Simulation summary

Task: estimate the GGA-PBE result for a nanosheet of ZrPtSe3Te (in-plane ε_xx = ε_yy = +1%) (remark: doubtful).
Answer: density of states within about 0.2 eV of the Fermi level 0.203 states/eV per atom

Q: What does GGA-PBEsol give for Na2Si2O5 (space group P4/mmm) (-0.5% biaxial strain in the (100) plane)?
A: The energy relative to the unstrained cell is -0.075 meV/atom and the mean in-plane stress, positive in tension is 0.117 GPa.

Task: estimate the GGA-PBEsol result for NaInTe2 (space group I4/mcm, #140) (P = 2 GPa).
Answer: volume 27.9 Å³ per atom
When NaInTe2 (I4/mcm) at ambient pressure is measured, the volume is 31.53 Å³/atom (diffraction).

Q: What does PET-OMat-S (machine-learned potential) give for Ni4SiGe3 (space group P21/m) (+0.8% biaxial strain in the (010) plane)?
A: The volume is 13.3 Å³ per atom.

Task: estimate the rigid-ion Morse (force field) result for GeSi2O6 (space group C2, #5) (remark: without LO-TO splitting).
Answer: top optical phonon 1049 cm⁻¹

Q: What does GGA-PBEsol give for Cs2SeBr6 (space group Fm-3m, #225) (-0.5% biaxial strain parallel to (001))?
A: The static permittivity is 8.2.

Q: What does GGA-PBE give for CuTlSn2P4 (space group I-4, #82)?
A: The calculated band gap is 0.00 eV.

Q: What does GGA-PBEsol give for In2AsSb (space group P3m1) (remark: without LO-TO splitting)?
A: The top optical phonon is 205 cm⁻¹.

Task: estimate the GGA-PBE result for yavapaiite-type BaGeP2O8 (space group C2/m) (-3% uniaxial strain along [100]).
Answer: mean electron mass 0.64 electron masses

Task: estimate the r²SCAN result for W2CrAlN2 (space group P4mm, #99) (-1.5% (001) biaxial strain, out-of-plane dimension fixed).
Answer: density of states within about 0.2 eV of the Fermi level 0.538 states/eV per atom

Q: What does GGA-PBE give for B5AlP4As2 (space group Cm, #8) (remark: doubtful: it includes the strain energy of another functional's geometry)?
A: The energy of formation is -0.18 eV per atom.

Task: estimate the GGA-PBE result for PrAlO2S (space group P4/mmm, #123) (constrained to the PrTiO2S lattice).
Answer: spin polarisation near the Fermi level 97.07 % and largest spin moment on one atom 1.961 μB

Q: What does SevenNet-0 (machine-learned potential) give for LaSc2BiO6 (space group R32, #155)?
A: The volume is 13.6 Å³ per atom.

Task: estimate the PBE+D3(BJ) result for InGa3Se4 (space group P3m1, #156) (+2.4% strain applied along the [11-20] axis).
Answer: energy relative to the unstrained cell 3.245 meV/atom and uniaxial stress, positive in tension 1.669 GPa

Q: What does GGA-PBEsol give for EuTiO3 (space group Pm-3m, #221) (+1.5% (001) biaxial strain, out-of-plane dimension fixed)?
A: The net moment is 1.37 μB per atom.
Experiment gives unstrained EuTiO3 (perovskite, slightly tetragonal at low temperature, I4/mcm) a saturation moment per atom of 1.346 μB (powder, SQUID magnetometry).

Task: estimate the GGA-PBE result for Mn2Fe2PtNi5 (space group P4mm, #99) (+1% strain applied along the [001] axis).
Answer: volume 12.2 Å³ per atom

Task: estimate the rev-vdW-DF2 result for Sc3InN4 (space group P-43m, #215) (-1% biaxial strain parallel to (111)) (remark: doubtful).
Answer: hole mass (harmonic mean over directions) 3.641 m_e

Task: estimate the PET-OMat-S (machine-learned potential) result for CdMnS2 (space group Cm, #8).
Answer: bulk modulus 56 GPa

Q: What does HSE give for zincblende CdO?
A: The calculated band gap is 0.99 eV.
Measurements on CdO (Fm-3m) find a band gap of 0.84 eV (100 K, thermoreflectance).

Task: estimate the MACE-MPA-0 (machine-learned potential) result for Ca2AuGaO4 (space group P4/mmm, #123).
Answer: volume 13.5 Å³ per atom

Q: What does GGA-PBE give for K3PBr6 (space group Fm-3m, #225) (P = 1 GPa)?
A: The calculated smallest direct gap is 2.542 eV.

Q: What does AM05 give for Cu2GaAlO4 (space group P-3m1, #164) (remark: doubtful)?
A: The hole mass (harmonic mean over directions) is 1.880 m_e.

Q: What does r²SCAN give for SnSi2CGe2 (space group I-4m2) (remark: doubtful)?
A: The density of states within about 0.2 eV of the Fermi level is 0.205 states/eV per atom.

Task: estimate the MACE-MPA-0 (machine-learned potential) result for InBNAs (space group R3m, #160).
Answer: bulk modulus 71 GPa

Task: estimate the LAK result for Cr3MnSi4 (space group R3) (+0.8% biaxial strain in the (0001) plane) (remark: doubtful).
Answer: largest spin moment on one atom 2.098 μB

Q: What does rev-vdW-DF2 give for Ge2Si (space group Imma) (+1.5% shear strain between [001] and [100]) (remark: doubtful: the k-points may have missed a band edge, or a crossing of bands)?
A: The calculated band gap is 0.33 eV.

Q: What does SevenNet-0 (machine-learned potential) give for rocksalt CeO (-0.5% biaxial strain parallel to (111)) (remark: without LO-TO splitting)?
A: The top optical phonon is 256 cm⁻¹.

Task: estimate the GFN1-xTB (tight binding) result for W3MoS8 (space group Imm2, #44).
Answer: calculated band gap 1.42 eV
Experiment gives Mo0.25W0.75S2 (alloy, P63/mmc) a band gap of 2.27 eV (1 layer, 300 K, scanning tunnelling spectroscopy).

Q: What does LDA give for TaRe (space group Cmmm, #65) (+0.5% strain applied along the [010] axis)?
A: The lattice constant a is 3.139 Å, the lattice constant b is 4.532 Å, the lattice constant c is 4.396 Å, the density is 19.50 g/cm³, the mean distance to the nearest neighbour is 2.701 Å and the shortest distance from Ta to its first shell of neighbours is 2.701 Å.

Q: What does r2SCAN+rVV10 give for LuAlO3 (space group C2/m, #12) (remark: doubtful: it includes the strain energy of another functional's geometry)?
A: The energy of formation is -3.61 eV per atom.

Task: estimate the GGA-PBE result for VMoN2 (space group P3m1) (P3m1 order with 19% unlike pairs).
Answer: density of states within about 0.4 eV of the Fermi level 0.388 states/eV per atom and energy relative to the P3m1 order with 12% unlike pairs -8.439 meV/atom

Q: What does revPBE+D3(BJ) give for GeSiO4 (space group Cmmm, #65) (-1.6% strain applied along the [100] axis)?
A: The hole mass (harmonic mean over directions) is 1.290 m_e, the energy relative to the unstrained cell is 3.592 meV/atom and the uniaxial stress, positive in tension is -8.282 GPa.